Computed values

Q: What does BLYP give for orthorhombic perovskite samarium scandate?
A: The bulk modulus is 153 GPa.

Q: What does RPA give for zinc-blende CuCl [F-43m] (on the r2SCAN structure)?
A: The bulk modulus is 55 GPa.
Experiment gives CuCl (F-43m) a bulk modulus of 39.3 GPa (sphalerite).

Q: What does BEEF-vdW give for rock-salt calcium oxide?
A: The bulk modulus is 101 GPa.
In experiments on CaO (Fm-3m), the bulk modulus is 105.9 GPa (polycrystal, 298 K, adiabatic).

Task: estimate the vdW-DF-cx result for CaWO4 [I41/a].
Answer: bulk modulus 81 GPa
When CaWO4 (I41/a) is measured, the bulk modulus is 74 GPa (scheelite, powder, ADXRD in diamond-anvil cell).

Q: What does PBE+D3 give for CuCrO2 [R-3m]?
A: The bulk modulus is 155 GPa.
When CuCrO2 (R-3m) is measured, the bulk modulus is 156 GPa (delafossite, powder, 298 K, 3rd-order Birch-Murnaghan fit, high-pressure XRD).

Task: estimate the revTPSS, Reuss's bound, as under hydrostatic pressure result for Cd2SiO4 [Fddd].
Answer: bulk modulus 114 GPa
In experiments on it, the bulk modulus is 119.5 GPa (thenardite structure, high-pressure structure refinement).

Task: estimate the PET-OMat, Reuss's bound at 300 K, on a structure that the potential relaxed and DFT didn't result for baryte (barium sulfate).
Answer: bulk modulus 44 GPa
In the lab, it shows a bulk modulus of 55 GPa (barite, 298 K, adiabatic, Voigt-Reuss-Hill average).

Q: What does rVV10 give for half-Heusler hafnium nickel tin?
A: The bulk modulus is 124 GPa.

Task: estimate the DFT-r2SCAN result for forsterite (Mg2SiO4) [Pnma].
Answer: bulk modulus 132 GPa
When it is measured, the bulk modulus is 129 GPa (olivine, 298 K).

Task: estimate the r2SCAN+D3 result for rutile-type cobalt(II) fluoride (remark: D3 may have made this false).
Answer: bulk modulus 121 GPa
In the lab, it shows a bulk modulus of 110.41 GPa (rutile, 298 K, adiabatic, Hill average from single-crystal elastic constants, ultrasonic pulse).

Q: What does rev-vdW-DF2 give for wurtzite ZnO [P63mc]?
A: The bulk modulus is 136 GPa.
As measured, ZnO (P63mc) has a bulk modulus of 143.6 GPa (ultrasonics).

Task: estimate the PET-MAD, Reuss's bound at 300 K, on a structure that the potential relaxed and DFT didn't result for perovskite sodium magnesium fluoride [Pnma].
Answer: bulk modulus 72 GPa
Experiment gives it a bulk modulus of 75.7 GPa (perovskite, 298 K, adiabatic, Voigt-Reuss-Hill average).

Q: What does rev-vdW-DF2 give for YNi2B2C (yttrium nickel borocarbide) [I4/mmm]?
A: The bulk modulus is 190 GPa.
As measured, YNi2B2C (I4/mmm) has a bulk modulus of 200 GPa (298 K, compression under pressure).

Q: What does revTPSS give for zircon-type yttrium chromate(V)?
A: The bulk modulus is 129 GPa.
In the lab, it shows a bulk modulus of 136 GPa (zircon, powder, 300 K, high-pressure XRD).

Task: estimate the B3LYP result for KAl3(SO4)2(OH)6 [R-3m].
Answer: bulk modulus 53 GPa

Task: estimate the OFR2, Reuss's bound, as under hydrostatic pressure result for paraelectric antimony sulfoiodide.
Answer: bulk modulus 16 GPa